monoclinic Nb$_{3}$Si$_{5}$As [#5] was studied in rev-vdW-DF2, where its formation energy from the elements equals -0.46 eV per atom.

monoclinic TiZrHfSe$_{6}$ [#8] was studied in r2SCAN+D3(BJ), where its average distance from Se to its 3 nearest neighbors equals 2.637 Å.

Si7C [I-42m] was studied in LDA, where its theoretical minimum direct band gap equals 0.306 eV.

AuCrS2 [R-3m] was studied in WC, where its largest on-site spin moment equals 2.858 Bohr magnetons.

AlInGaBSb4 [Pm] was studied in PBEsol, where its average volume per atom equals 27.1 Å³/atom.

rhombohedral Zr$_{3}$ON [#155] was studied in LAK (remark: doubtful: it includes the strain energy of another functional's geometry), where its formation energy from the elements equals -1.89 eV per atom.

monoclinic ordered TaSi$_{0.5}$Ge$_{1.5}$ [#8] was studied in PBEsol, where its formation energy from the elements equals -0.32 eV per atom.

Within PBEsol, tetragonal FeMn$_{2}$Ta$_{3}$ [#123] (using the V$_{3}$Mn$_{2}$Fe cell parameters) is found to have a lowest q = 0 optical phonon frequency ν$_{opt}$ (minus sign if imaginary) of 104.7 cm^-1.

Within MS2, tetragonal silver aluminium telluride [#115] (remark: doubtful: it includes the strain energy of another functional's geometry) is found to have a formation energy from the elements of -0.33 eV per atom.

Within PBEsol, TiNiAl2 [Cmcm] is found to have a formation energy from the elements of -0.52 eV per atom.

monoclinic gallia (+1% equibiaxial strain in (001)) was studied in r2SCAN (remark: without LO-TO splitting), where its ω$_{max}$(Γ) equals 755 cm^-1. In experiments on unstrained Ga2O3 (beta (monoclinic), C2/m), the highest zone-centre phonon is 766.2 cm⁻¹ (single crystal, Raman spectroscopy).

rhombohedral GaIn$_{6}$SbAs$_{6}$ [#160] was studied in r2SCAN+D3(BJ)-ATM, where its average volume per atom equals 28.2 Å³/atom.